First-principles data

| crystal | symmetry | system | lab value | theory | remark | result |
|---|---|---|---|---|---|---|
| tetragonal ordered In0.25Ga0.25Al0.5N | No. 115 | - | - | HSEsol | - | calculated bandgap energy 2.77 eV |
| wurtzite aluminium nitride | - | -0.75% (0001) biaxial strain | - | MEAM (force field) | - | strain energy 1.339 meV atom⁻¹; average in-plane stress (tensile positive) -2.776 GPa |
| tetragonal BiKO6Zr2 | No. 123 | - | - | DFT (PBEsol) | doubtful | orientationally averaged effective hole mass (harmonic average) 1.711 m₀ |
| tetragonal MgO2Sn | No. 99 | - | - | rev-vdW-DF2 | - | average electron effective mass 0.63 m₀ |
| orthorhombic barium diiodide | - | - | - | PBE+D3(BJ) | without LO-TO splitting | ω_max(Γ) 109 cm-1 |
| B1 indium(III) nitride | - | - | - | PBE+rVV10L | - | average DOS within approximately ±0.2 eV of the Fermi level 0.014 states/eV per atom; G_Hill 99.09 GPa; aggregate Young's modulus Y (VRH) 247.8 GPa; elastic constant C11 266.6 GPa; elastic constant C12 115.2 GPa; elastic constant C44 118.6 GPa |
| InPtZn | Imma | +1.2% uniaxial strain along [001] | - | DFT (PBEsol) | - | atomic volume 16.8 Å3/atom |
| hexagonal GeHfO4 | No. 186 | - | - | r2SCAN meta-GGA | - | mean electronic dielectric constant ε_∞ 2.213; static refractive index n(0) averaged over directions 1.488; optical birefringence (extraordinary minus ordinary) 0.002 |
| rhombohedral cuprous selenide (Cu2Se) | No. 166 | in the unit cell of Cu2S | unstrained Cu2Se (α, Fm-3m): electronic permittivity = 11.6 | DFT (PBEsol) | doubtful | mean electronic dielectric constant ε_∞ 15.39 |
| AgGaSSe | P3m1 | on the lattice of InGaSSe | AgGaSSe (alloy, I-42d): band gap = 2.33 eV (nanostructure, UV-vis absorption edge extrapolation) | HSE06 hybrid DFT | - | calculated bandgap energy 0.00 eV |
| HfZrNbSe6 | P3m1 | - | - | PBE+D3(BJ) | - | average DOS within approximately ±0.2 eV of the Fermi level 0.344 states/eV per atom |
| ordered W0.5Mo0.5Se2 | - | two-dimensional structure | - | r2SCAN meta-GGA | - | minimum optical phonon frequency ω_min at the Γ point (imaginary modes negative) 103.7 cm-1 |
| orthorhombic BiNbO6Pb2 | No. 38 | -2% (010) biaxial strain | - | HSE06@PBE | - | calculated bandgap energy 2.73 eV |
| trigonal CdSe6Zn5 | No. 156 | - | - | Stillinger-Weber (force field) | - | G_Hill 28.72 GPa; aggregate Young's modulus Y (VRH) 74.72 GPa; elastic constant C11 109.3 GPa; elastic constant C12 45.73 GPa; elastic constant C13 38.96 GPa; elastic constant C33 98.70 GPa |
| tetragonal Bi2FeO6Ru | No. 123 | - | - | CHGNet 0.3.0 (machine-learned potential) | - | atomic volume 12.6 Å3/atom |
| trigonal NiPt4Si5 | No. 156 | - | - | revTPSS | - | average DOS within approximately ±0.2 eV of the Fermi level 0.365 states/eV per atom |
| tetragonal F6LiMnRh | No. 102 | - | - | r2SCAN meta-GGA | - | maximum site-projected spin moment 4.590 Bohr magnetons |
| rhombohedral octalithium plumbate (Li8PbO6) | No. 148 | - | volume = 9.24 Å³/atom (diffraction) | PBE+U | - | atomic volume 9.8 Å3/atom |
| zinc-blende GaP | F-43m | - | band gap = 2.3 eV (zincblende, 300 K) | HSEsol | - | calculated bandgap energy 2.16 eV |
| tetragonal ordered Hf0.5Zr0.5Se2 | No. 119 | - | - | DFT (PBE) | - | atomic volume 27.1 Å3/atom |
| trigonal ordered Mg0.25Zn0.75O | No. 156 | biaxially strained by +1.6% in the (0001) plane, cell otherwise fixed | - | GLLB-SC | - | average electron effective mass 0.29 m₀ |
| MgZn2HgSe4 | Pmm2 | - | - | DFT (PBE) | - | cell parameter a 4.181 Å; length of lattice vector b 8.331 Å; lattice constant c 5.988 Å; mass density 5.346 g cm⁻³; mean nearest-neighbour (NN) spacing 2.534 Å; shortest Mg–neighbor distance in the first coordination shell 2.586 Å |
| trigonal ordered CuIn0.5Ga0.5O2 | No. 164 | - | - | r2SCAN meta-GGA | - | G_Hill 46.74 GPa; aggregate Young's modulus Y (VRH) 127.2 GPa; elastic constant C11 200.7 GPa; elastic constant C12 91.99 GPa; elastic constant C13 111.1 GPa |
| titanium(IV) sulfide (TiS2) | - | two-dimensional structure, in the unit cell of SnS2 | - | DFT (PBEsol) | - | ionization potential 6.34 eV |
| cubic Au4MgSn | No. 216 | - | - | r2SCAN meta-GGA | - | average DOS within approximately ±0.2 eV of the Fermi level 0.286 states/eV per atom |
| trigonal ordered Rb0.5Li0.5S | No. 156 | - | - | r2SCAN meta-GGA | - | orientationally averaged effective hole mass (harmonic average) 1.498 m₀ |
| hexagonal Cr3Fe3Ir2 | No. 187 | - | - | DFT-LDA | - | average DOS within approximately ±0.2 eV of the Fermi level 1.000 states/eV per atom |
| trigonal caesium hexafluorotitanate (Cs2TiF6) | No. 164 | in the unit cell of Tl2TiF6 | - | PET-MAD-S 1.6 (machine-learned potential) | - | G_Hill 25.31 GPa; aggregate Young's modulus Y (VRH) 66.22 GPa; elastic constant C11 96.65 GPa; elastic constant C12 49.77 GPa; elastic constant C13 39.41 GPa; elastic constant C33 75.16 GPa |
| S4SnTi | - | two-dimensional structure | - | r2SCAN meta-GGA | - | ionization potential 6.74 eV |
| tetragonal FePt6Si | No. 123 | - | - | DFT (PBE) | - | average DOS within approximately ±0.4 eV of the Fermi level 0.726 states/eV per atom; maximum site-projected spin moment 3.353 Bohr magnetons |
| monoclinic GeSb2SeTe3 | No. 8 | -2% (010) biaxial strain | - | DFT-LDA | - | atomic volume 27.6 Å3/atom |
| orthorhombic ordered GdGe0.5Si0.5 | No. 38 | biaxially strained by +1.6% in the (001) plane, cell otherwise fixed | - | DFT (PBEsol) | - | mean nearest-neighbour (NN) spacing 2.791 Å; shortest Si–neighbor distance in the first coordination shell 2.589 Å; d_max from Si to its first coordination shell 2.589 Å |